formula	symmetry	system	observed	method	calculated band gap E_g [eV]
Al3GaO6	#146	-	Al3GaO6 (alloy, R-3c): band gap = 7.88 eV (film, XPS energy-loss onset)	LDA	4.95
Ag2Cd	Immm	-1.2% biaxial strain in the (001) plane	-	GGA-PBE	0.00